DFT results

Task: estimate the DFT-PBEsol result for orthorhombic PbGa3Ba4 (Pmm2, #25).
Answer: atomic volume 35 A^3/atom

Q: What does DFT (LDA) give for rhombohedral Pd4CaO8 (R-3m, #166) (+1.5% biaxial strain in the (0001) plane)?
A: The atomic volume is 14 A^3/atom.

Task: estimate the DFT-r2SCAN result for monoclinic beryllium diphosphide (P21/c, #14) (at 5 GPa).
Answer: atomic volume 15 A^3/atom

Task: estimate the DFT-PBEsol result for tetragonal Cd5OS4 (I-4m2, #119).
Answer: atomic volume 23 A^3/atom

Q: What does SevenNet-0 (machine-learned potential) give for tetragonal AlZn3La (I4mm, #107) (at 2 GPa)?
A: The atomic volume is 20 A^3/atom.

Q: What does MACE-MPA-0 (machine-learned potential) give for rhombohedral chromic sulfide (R-3c, #167)?
A: The atomic volume is 17 A^3/atom.

Measurements on C27H22N2O (P-1) at ambient pressure find a volume of 9.21 Å³/atom (110 K, diffraction).
Q: What does r2SCAN+D3(BJ) give for triclinic C27H22N2O (P-1, #2) (at 1 GPa)?
A: The atomic volume is 8 A^3/atom.

Task: estimate the mBEEF result for CoPd (Pm-3m) (remark: doubtful: the run may have ended in a false, metastable or unconverged electronic or spin state).
Answer: atomic volume 13 A^3/atom

Task: estimate the DFT-r2SCAN result for GaBP2 (R3m).
Answer: atomic volume 16 A^3/atom

Task: estimate the MACE-MPA-0 (machine-learned potential) result for monoclinic Co5Ge2Si3 (P2/m, #10).
Answer: atomic volume 11 A^3/atom

Task: estimate the MACE-MPA-0 (machine-learned potential) result for monoclinic Ga5InAl2As7Sb (Pm, #6) (+0.5% uniaxial strain along [001]).
Answer: atomic volume 25 A^3/atom

Task: estimate the DFT-r2SCAN result for trigonal RhBaSeO6 (P312, #149).
Answer: atomic volume 14 A^3/atom

Task: estimate the SevenNet-0 (machine-learned potential) result for triclinic HZn2PSe5 (P-1, #2) (remark: doubtful: it relaxed to a cell whose proportions differ from the given one's by over 8%).
Answer: atomic volume 30 A^3/atom

Q: What does DFT-PBEsol give for orthorhombic In5As2Sb3 (Immm, #71)?
A: The atomic volume is 26 A^3/atom.

When unstrained ScPO4 (I41/amd) is measured, the volume is 10.50 Å³/atom (diffraction).
Q: What does DFT-PBEsol give for xenotime-type scandium(III) phosphate (+1.6% uniaxial strain along [100])?
A: The atomic volume is 11 A^3/atom.

Q: What does DFT-r2SCAN give for monoclinic AlCuSSe (Pc, #7) (P1 order with 50% unlike pairs)?
A: The atomic volume is 20 A^3/atom.

Task: estimate the DFT-r2SCAN result for rhombohedral Zr4HfCN4 (R3m, #160) (+1% uniaxial strain along [1-100]).
Answer: atomic volume 12 A^3/atom

Task: estimate the DFT-PBEsol result for tetragonal AlNi4Y2Si3 (P-4m2, #115) (+1.6% biaxial strain in the (001) plane).
Answer: atomic volume 15 A^3/atom

Task: estimate the DFT-PBEsol result for orthorhombic Ni2Ru3Mo (Amm2, #38) (-1% uniaxial strain along [100]).
Answer: atomic volume 13 A^3/atom

Task: estimate the DFT-r2SCAN result for Hf2CN (C2/m).
Answer: atomic volume 12 A^3/atom

Task: estimate the WC result for trigonal NbTaZr (P3m1, #156).
Answer: atomic volume 19 A^3/atom

Task: estimate the DFT-r2SCAN result for tetragonal CdMgTeSe (P4/mmm, #123).
Answer: atomic volume 25 A^3/atom

Experimentally, C6H12N2O8 (P-1) has a volume of 8.99 Å³/atom (120 K, diffraction).
Task: estimate the PET-OMat-S+D3(BJ) (machine-learned potential) result for C6H12N2O8 (P-1).
Answer: atomic volume 9 A^3/atom

Q: What does MACE-MPA-0 (machine-learned potential) give for trigonal Zn8Ta3Hf (P3m1, #156)?
A: The atomic volume is 15 A^3/atom.